Simulation summary

We ran DFT-r2SCAN on LiFeCl4 (#82) and found that its cell parameter a is 5.568 Å, its unit cell dimension c is 10.38 Å, its calculated density is 2.110 g/cc and its ⟨d_NN⟩ is 2.234 Å.
When Ti6BAs2 (P-62m) (on the lattice of Ti6BP2) is calculated with DFT-r2SCAN (remark: doubtful), the electron-phonon resistivity at 300 K is 32.1 μΩ cm.
We ran DFT-PBEsol on VNb3CN3 (#156) and found that its formation energy is -1.04 eV atom⁻¹.
We ran HSE06+BSE on M-type YTaO4 (uniaxial strain ε = +1% along [100]) and found that its ground-state direct-exciton binding energy is 0.858 eV, its lowest bright exciton energy is 5.459 eV and its n at 589 nm including e–h interaction is 2.156.
We ran DFT-PBEsol on Ga7AlAs7P (R3m) and found that its stiffness matrix element C13 is 34.12 GPa, its stiffness matrix element C33 is 146.3 GPa, its stiffness matrix element C44 is 38.69 GPa, its ν (Hill average) is 0.245, its estimated Vickers hardness (empirical correlation) is 6.610 GPa and its polycrystalline longitudinal elastic wave velocity v_l is 5.109 km s⁻¹.
We ran DFT-PBEsol on LiGaO2 (#141) (remark: doubtful: two programs disagree under PBEsol) and found that its c-axis phonon thermal conductivity κ_ph at T = 300 K is 8.551 W/(m·K). Measurements on LiGaO2 (Pna21) find a thermal conductivity of 17 W/(m K) (single crystal, 295 K, 3-omega).
When ordered Cd0.25Zn0.75Te0.5S0.5 (#38) is calculated with PET-MAD-S 1.6 (machine-learned potential), the formation energy is -0.71 eV atom⁻¹.
When MgCaZn3O5 (#44) is calculated with DFT-r2SCAN, the formation energy is -2.10 eV atom⁻¹.
When ordered ZnS0.75Te0.25 (#160) (uniaxial strain ε = -3% along [0001]) is calculated with Stillinger-Weber (force field) (remark: without LO-TO splitting), the highest optical phonon frequency at Γ is 461 1/cm.
When Co2Al2Si (#164) is calculated with DFT-r2SCAN, the average DOS within approximately ±0.2 eV of the Fermi level is 0.588 states/eV per atom.
We ran DFT-PBEsol on CuCNS (#186) (+1% biaxial strain parallel to (10-10), zero out-of-plane strain) (remark: without LO-TO splitting) and found that its highest optical phonon frequency at Γ is 2152 1/cm. In the lab, unstrained CuCNS (3-layer polytype, R3m) shows a highest zone-centre phonon of 2173 cm⁻¹ (powder, Raman).
We ran TASK on 2H-WS2 and found that its calculated E_gap is 1.33 eV. Experiment gives WS2 (P63/mmc) a band gap of 1.4 eV (layered van der Waals crystal, 300 K, ionic liquid-gated ambipolar transistor transfer curves).
We ran r²SCAN+rVV10 on CaZr2TeO8 (Cmmm) (-1.5% biaxial strain in the (001) plane) and found that its E(ε) − E(0) is 5.973 meV/atom and its direction-averaged in-plane stress σ_ip (positive for tension) is -5.086 GPa.
When LuAuSi (#194) (lattice fixed to that of LaAuSi) is calculated with TM, the average DOS within approximately ±0.2 eV of the Fermi level is 0.434 states/eV per atom.
We ran PET-OMat-S+D3(BJ) (machine-learned potential) on AgAuS (#11) and found that its volume per atom is 21.8 Å3/atom.
When V (Im-3m) (+1.5% uniaxial strain along [111]) is calculated with TASK, the average v_F is 4.287 10⁵ m/s, the orientationally averaged unscreened plasma frequency is 8.358 eV, the bare in-plane plasma frequency ω_p,ab is 8.309 eV, the c-axis Drude plasma frequency is 8.457 eV, the ρ_0λ averaged over transport directions is 3.538 10⁻¹⁶ Ω m² and the basal-plane ρλ is 3.604 10⁻¹⁶ Ω m². Experimentally, unstrained V (Im-3m) has a plasma energy of 4.92 eV (from infrared Drude fit, optical).
We ran PBEsol+DMFT on Ru5Pb3 (#65) and found that its calculated E_gap is 0.00 eV.
We ran DFT-r2SCAN on AuAsTe4 (C2/m) (-0.75% uniaxial strain along [100]) and found that its volume per atom is 26.9 Å3/atom.
When PtSi2 (#225) is calculated with DFT-PBEsol, the average DOS within approximately ±0.4 eV of the Fermi level is 0.314 states/eV per atom.
When LaScRhSi2 (#119) is calculated with DFT-r2SCAN, the cell parameter a is 4.198 Å, the unit cell dimension c is 11.11 Å, the calculated density is 5.817 g/cc and the ⟨d_NN⟩ is 2.661 Å.
We ran DFT-PBEsol on Ga3AsSb2 (#44) and found that its volume per atom is 26.5 Å3/atom.
We ran r²SCAN+rVV10 on MgPb5ZnTe7 (R3m) and found that its harmonic mean of the directional hole effective masses is 0.522 m_e.
We ran DFT-r2SCAN on InGaSSe2 (Cc) (remark: without LO-TO splitting) and found that its highest optical phonon frequency at Γ is 381 1/cm.
When Ni2CuAl (#47) is calculated with DFT-PBEsol, the incompressibility is 186 GPa.
We ran DFT-r2SCAN on BaAg2Se2 (I41/amd) and found that its volume per atom is 29.7 Å3/atom.
When Ti6Ga2O (P-3m1) is calculated with MACE-MPA-0 (machine-learned potential) (remark: without LO-TO splitting), the highest optical phonon frequency at Γ is 477 1/cm.
We ran DFT-r2SCAN on Na2MgSiTe4 (I-4) (remark: doubtful: it relaxed to a cell whose proportions differ from the given one's by over 8%; without LO-TO splitting) and found that its highest optical phonon frequency at Γ is 357 1/cm.
When Ca4BiTe2Br (I4/mmm) is calculated with GAM, the formation energy is -1.09 eV atom⁻¹.
When SrLu2S2H4 (#139) is calculated with DFT-HSE06, the calculated E_g (direct) is 2.759 eV.
We ran DFT-HSE06 on CrCu3As2 (P-4m2) and found that its incompressibility is 93 GPa.
When ZrAgIn (#216) is calculated with SCAN, the volume per atom is 22.2 Å3/atom.
We ran evGW0@r²SCAN on PdTeO3 (P21/m) (-0.5% biaxial strain in the (001) plane) and found that its calculated E_gap is 1.89 eV.